First-principles data

We ran PET-OMat-S (machine-learned potential) on neutral interstitial S ($\mathrm{S_{i}}$) in NbPtSSe$_3$ (P3m1) (24 atoms per supercell, pure elements as reference) (remark: doubtful: it includes the strain energy of another functional's geometry) and found that its defect formation energy is 1.9 eV. We ran revPBE on a neutral Ga-on-Sb antisite ($\mathrm{Ga_{Sb}}$) (next to 1 Al and 3 Ga) in Al$_2$GaSb$_3$ (P3m1) (24 atoms per supercell, pure elements as reference) (remark: doubtful: it includes the strain energy of another functional's geometry) and found that its defect formation energy is 1.2 eV. When a thin (11-20)-oriented layer of CdS$_2$Zn (thickness t ≈ 8 Å (ordered-cell indices), Se substitution at the outermost S sites) is calculated with PBEsol, the theoretical bandgap is 2.1 eV. When Te substituting for Sb in Na9Sb2P (C2/m) (1 in 4) is calculated with PBE (remark: doubtful), the net spin magnetic moment per cell is 0.015 μ_B and the highest spin magnetic moment among all atomic sites is 0.001 μ_B. Experiment gives PtS2 (1T layered, P-3m1) a band gap of 1.03 eV (few layers, film, 3.8 nm, 77 K, STS). We ran HSE06 on an ultrathin sheet of PtS$_2$ (P-3m1) (2 layers thick) and found that its theoretical bandgap is 1.4 eV. We ran PBE on a HfO$_4$W(001) slab (P2$_1$/c) (5.1 Å thick) and found that its VBM depth below vacuum is 4.3 eV. We ran vdW-DF-cx on a neutral Ni-on-Si antisite ($\mathrm{Ni_{Si}}$) in Ni$_2$Si (Pnma) (24-site supercell) and found that its DOS near E$_F$ (about ±0.4 eV) is 0.568 states/eV per atom. We ran r²SCAN on Mg6Zn2Te7Se (Imm2) and found that its D$_{calc}$ is 5.016 g/cm3, its mean nearest-neighbour distance is 2.681 Å, its lattice constant a is 8.501 Å, its length of lattice vector b is 11.37 Å, its lattice parameter c is 8.555 Å and its mean nearest-neighbour (NN) distance of tellurium for a coordination number of 6 is 2.982 Å.